How well do first-principles methods describe cubic K2SnCl6 (Fm-3m)?

### Bulk modulus
| source | value | notes |
|---|---|---|
| AM05 | 10.49 GPa | calculated |
| DFT-PBEsol | 15.39 GPa | calculated |
| PET-OMat-S (machine-learned potential) | 11.09 GPa | calculated |
| r²SCAN+rVV10 | 19.8 GPa | calculated |
| DFT (r2SCAN) | 16.74 GPa | calculated |
| lab | 14.3 GPa | - |

### Highest zone-center phonon (calculated without LO-TO splitting)
| source | value | notes |
|---|---|---|
| PET-MAD-S 1.6 (machine-learned potential) | 313.9 cm⁻¹ | calculated |
| DFT-PBE | 292.4 cm⁻¹ | calculated |
| lab | 322 cm⁻¹ | powder, Raman spectroscopy |

### Volume
| source | value | notes |
|---|---|---|
| DFT-PBEsol | 27.12 Å³/atom | calculated |
| BLYP | 31.61 Å³/atom | calculated |
| SevenNet-0 (machine-learned potential) | 30.05 Å³/atom | calculated |
| AM05 | 29.68 Å³/atom | calculated |
| DFT-PBE | 29.79 Å³/atom | calculated |
| MACE-MPA-0 (machine-learned potential) | 29.57 Å³/atom | calculated |
| DFT (LDA) | 25.02 Å³/atom | calculated |
| WC | 26.67 Å³/atom | calculated |
| PET-MAD-S 1.6 (machine-learned potential) | 27.8 Å³/atom | calculated |
| DFT (r2SCAN) | 27.76 Å³/atom | calculated |
| PET-OMAD-S (machine-learned potential) | 27.36 Å³/atom | calculated |
| PET-OMat-S (machine-learned potential) | 29.98 Å³/atom | calculated |
| LAK | 27.13 Å³/atom | calculated |
| TPSS | 30.55 Å³/atom | calculated |
| lab | 27.45 Å³/atom | diffraction |

### Formation energy
| source | value | notes |
|---|---|---|
| DFT (r2SCAN) | -1.701 eV/atom | calculated |
| PET-MAD-S 1.6 (machine-learned potential) | -1.727 eV/atom | calculated |
| DFT-PBE | -1.507 eV/atom | calculated |
| DFT-PBEsol | -1.527 eV/atom | calculated |
| PET-OMat-S (machine-learned potential) | -1.645 eV/atom | calculated |
| PET-OMAD-S (machine-learned potential) | -1.509 eV/atom | calculated |
| SevenNet-0 (machine-learned potential) | -1.549 eV/atom | calculated |
| r²SCAN+rVV10 | -1.789 eV/atom | calculated |
| lab | -1482 kJ/mol, or -1.707 eV/atom | formation enthalpy, powder, 298 K, experimental value quoted from the HSC Chemistry 8 database |
| lab | -1518 kJ/mol, or -1.748 eV/atom | formation enthalpy, single crystal, 298 K |

### Density
| source | value | notes |
|---|---|---|
| r²SCAN+rVV10 | 2.82 g/cm³ | calculated |
| DFT (r2SCAN) | 2.722 g/cm³ | calculated |
| DFT-PBEsol | 2.787 g/cm³ | calculated |
| DFT-PBE | 2.537 g/cm³ | calculated |
| lab | 2.7 g/cm³ | specific gravity |

### Lattice constant a
| source | value | notes |
|---|---|---|
| DFT-PBEsol | 9.92 Å | calculated |
| DFT (r2SCAN) | 9.998 Å | calculated |
| DFT-PBE | 10.21 Å | calculated |
| lab | 9.99 Å | K2PtCl6 type (J1_1) |
| lab | 9.98 Å | K2PtCl6 type |
| lab | 10.003 Å | K2PtCl6 type |
| lab | 9.96 Å | K2PtCl6 type |